Computed values

We ran GGA-PBEsol on cubic TiRhCoZn [F-43m] and found that its mean atomic volume is 12.7 Å³ per atom.

When monoclinic TaW2Ti4V2 [C2/m] is calculated with GGA-PBEsol, the N(E) within ~0.2 eV of EF is 1.367 states/eV per atom, the arithmetic mean of the Voigt and Reuss shear moduli is 60.54 GPa, the isotropic Young's modulus in the Voigt–Reuss–Hill (VRH) scheme is 162.5 GPa, the Voigt-Reuss-Hill Poisson ratio ν_VRH is 0.342, the isotropic aggregate VP is 5.029 km s⁻¹ and the isotropic aggregate VS is 2.463 km s⁻¹.

When tetragonal GaAlPSb [P-4m2] is calculated with WC, the calculated minimum direct band gap is 0.346 eV.

When tetragonal ZnGaAlS4 [I-4] is calculated with GLLB-SC, the harmonic average of the effective mass of holes over crystal directions is 0.584 m₀.

When tetragonal LiCu8 [I4/mmm] is calculated with SevenNet-l3i5 (machine-learned potential) (remark: without LO-TO splitting), the highest phonon wavenumber at q = 0 (without LO–TO splitting) is 458 1/cm.

When Cd6S5Te [R3] (+1% uniaxial strain along [1-100]) is calculated with HSE, the a-axis length is 7.401 Å, the c lattice constant is 20.70 Å, the mass per unit volume is 4.919 g cm⁻³, the mean nearest-neighbour (NN) spacing is 2.575 Å, the minimum first-shell coordination distance d_min of Cd is 2.537 Å and the longest center-to-vertex distance in the Cd coordination polyhedron is 2.793 Å.

As measured, unstrained ZnO (P63mc) has a hole mass of 0.59 m_e (overall value). When B4 ZnO ((10-10) in-plane biaxial strain of -1.2%) is calculated with SCAN+rVV10, the harmonic average of the effective mass of holes over crystal directions is 0.575 m₀, the strain energy is 2.480 meV/atom and the average in-plane stress (σxx + σyy)/2 (tensile > 0) is -2.381 GPa.

We ran HSE on monoclinic Cu2HgSnS3Te [Cm] (remark: doubtful) and found that its calculated band-gap energy is 0.53 eV.

When orthorhombic HfS3 [Cmcm] is calculated with N12, the electron effective mass m* is 0.64 m₀.

When Sr2RuSe4 [I4/mmm] is calculated with GGA-PBEsol, the mean atomic volume is 25.5 Å³ per atom.

We ran PET-OMAD-S (machine-learned potential) on trigonal BaCaHg2As2 [P-3m1] and found that its lowest zone-center optical phonon frequency (negative if imaginary) is 41.62 1/cm.

We ran r²SCAN on Sr2SH2 [P-3m1] (+6.75% shear strain between [1-100] and [0001]) and found that its median optical transition energy is 7.077 eV, its strain energy is 10.09 meV/atom and its σ_shear is 2.263 GPa.

When hexagonal Y3IrAl3SnGe [P-6] (uniaxial strain ∥ [11-20]: +1.5%, transverse dimensions constant) is calculated with GGA-PBEsol, the N(E) within ~0.2 eV of EF is 0.263 states/eV per atom, the strain energy is 2.175 meV/atom and the uniaxial stress (tension positive) is 2.260 GPa.

When SrLiP [P63/mmc] is calculated with r2SCAN0, the mean atomic volume is 22.1 Å³ per atom.

We ran r²SCAN on orthorhombic RhCu2 [Cmcm] and found that its mass per unit volume is 10.27 g cm⁻³, its mean nearest-neighbour (NN) spacing is 2.564 Å, its a-axis length is 7.836 Å, its lattice constant b is 4.435 Å, its c lattice constant is 4.281 Å and its average distance from the Rh site to its 12 nearest neighbors is 2.601 Å.

When tetragonal Cr2NiPt5 [I4/mmm] is calculated with DFT-LDA, the N(E) within ~0.2 eV of EF is 1.316 states/eV per atom, the degree of spin polarisation around EF is 62.49 % and the maximum site-projected spin moment is 2.586 μB.

We ran GGA-PBEsol on monoclinic Cu2ZnGeS2Te2 [C2] and found that its mean atomic volume is 22.1 Å³ per atom.

We ran vdW-DF-cx on trigonal LaRuSbO6 [P312] and found that its total magnetic moment per atom is 0.22 μB/atom.

Measurements on BaFe2Se4 (I4/m) find an ordered moment of 2.09 μB (for Fe, at 2 K, by neutron diffraction, on a powder). We ran GGA-PBEsol on tetragonal BaFe2Se4 [I4/m] ((001) in-plane biaxial strain of +1.5%) (remark: not the ground state) and found that its N(E) within ~0.2 eV of EF is 0.719 states/eV per atom, its degree of spin polarisation around EF is -36.75 %, its maximum site-projected spin moment is 0.660 μB, its strain energy is 2.231 meV/atom and its average in-plane stress (σxx + σyy)/2 (tensile > 0) is 1.173 GPa.

When tetragonal MgTl2HfTe4 [P42/mcm] is calculated with r²SCAN, the N(E) within ~0.4 eV of EF is 0.217 states/eV per atom and the energy relative to the ordered I-42m structure is 101.8 meV/atom.

We ran DD-PBE0 on monoclinic InSH [Pm] and found that its calculated band-gap energy is 3.02 eV.

When CoRu8 [I4/mmm] is calculated with HISS, the calculated band-gap energy is 0.00 eV.

We ran GGA-PBEsol on rhombohedral YScGa2N4 [R3m] (in the YScIn2N4 lattice) (remark: doubtful: a control may not isolate what it is meant to, or may not be quite as described) and found that its harmonic average of the effective mass of holes over crystal directions is 0.624 m₀.

When cubic TlNiF3 [Pm-3m] (in the TlPdF3 lattice) is calculated with HSE, the Voigt-Reuss-Hill Poisson ratio ν_VRH is 0.267, the isotropic aggregate VP is 3.335 km s⁻¹, the isotropic aggregate VS is 1.881 km s⁻¹ and the Debye temperature (elastic) is 247.9 K.